| compound | symmetry | system | theory | remark | result | measured |
|---|---|---|---|---|---|---|
| V2IrRh | Cmmm | - | DFT-r2SCAN | - | length of lattice vector a 5.737 angstrom; b-axis lattice constant 6.709 angstrom; lattice parameter c 5.603 angstrom; ρ 12.23 g cm⁻³; nearest-neighbor distance averaged over all atoms 2.481 angstrom; minimum first-shell distance around Ir 2.629 angstrom | - |
| KMnF3 | I4/mcm | +3% uniaxial strain along [001] | DFT-PBEsol | not the ground state | length of lattice vector a 5.806 angstrom; lattice parameter c 8.669 angstrom; ρ 3.432 g cm⁻³; nearest-neighbor distance averaged over all atoms 2.234 angstrom; minimum first-shell distance around F 2.085 angstrom; longest center-to-vertex distance in the F coordination polyhedron 2.167 angstrom | unstrained KMnF3 (perovskite, Pm-3m): density 3.409 g/cm³ (single crystal, 298 K, X-ray density); unstrained KMnF3 (tetragonal, below Tc1, I4/mcm): a = 5.885, c = 8.376 Å (95 K) |
| RhSbS | Pmn21 | - | DFT-r2SCAN | - | length of lattice vector a 3.815 angstrom; b-axis lattice constant 4.982 angstrom; lattice parameter c 6.076 angstrom; ρ 7.383 g cm⁻³; nearest-neighbor distance averaged over all atoms 2.458 angstrom; minimum first-shell distance around Sb 2.520 angstrom | RhSbS (pyrite type, P213): density 7.79 g/cm³ (298 K, ordered, X-ray density) |
| hexagonal N2 Sc3 Ti1 | P63/mmc, no. 194 | at a pressure of 6 GPa | DFT-r2SCAN | - | length of lattice vector a 3.116 angstrom; lattice parameter c 20.31 angstrom; ρ 4.097 g cm⁻³; nearest-neighbor distance averaged over all atoms 2.344 angstrom; average Ti-site bond length (12 nearest neighbors) 3.107 angstrom | - |
| monoclinic Li1 S8 | Cm, no. 8 | at a pressure of 3 GPa | DFT-r2SCAN | - | length of lattice vector a 10.03 angstrom; b-axis lattice constant 7.380 angstrom; lattice parameter c 6.054 angstrom; ρ 2.455 g cm⁻³; nearest-neighbor distance averaged over all atoms 1.950 angstrom; minimum first-shell distance around S 1.875 angstrom | - |
| orthorhombic Cd1 Cu2 Ge1 S2 Te2 | Fmm2, no. 42 | - | DFT-HSE06 | - | length of lattice vector a 8.222 angstrom; b-axis lattice constant 8.365 angstrom; lattice parameter c 11.29 angstrom; ρ 5.402 g cm⁻³; nearest-neighbor distance averaged over all atoms 2.415 angstrom; minimum first-shell distance around Cd 2.639 angstrom | - |
| hexagonal Ba1 Co2 O6 Pb1 | P-6m2, no. 187 | FM | DFT-r2SCAN | - | length of lattice vector a 5.561 angstrom; lattice parameter c 4.693 angstrom; ρ 7.379 g cm⁻³; nearest-neighbor distance averaged over all atoms 2.051 angstrom | - |
| chalcopyrite magnesium silicon arsenide | I-42d, no. 122 | - | DFT-r2SCAN | - | length of lattice vector a 5.911 angstrom; lattice parameter c 10.70 angstrom; ρ 3.593 g cm⁻³; nearest-neighbor distance averaged over all atoms 2.424 angstrom | a = 5.908, c = 10.6 Å |